| compound | symmetry | case | experimental value | functional | remark | result |
|---|---|---|---|---|---|---|
| Al5PAs3Sb | #44 | - | - | SCAN+rVV10 | doubtful | reciprocal of the direction-averaged inverse hole effective mass 0.290 mₑ |
| Cd4SSeTe2 | #156 | - | - | PBEsol+D3(BJ) | - | K_0 57 GPa |
| GdRh2In | #139 | - | - | r2SCAN | - | net magnetization 1.77 μB/atom |
| S | #154 | +1.5% uniaxial strain along [0001], other dimensions held | unstrained S (orthorhombic S8, Fddd): highest zone-centre phonon 470 cm⁻¹ (powder, Raman) | LDA | doubtful: it relaxed to a cell whose proportions differ from the given one's by over 8%; without LO-TO splitting | ω_max(Γ) 487 1/cm |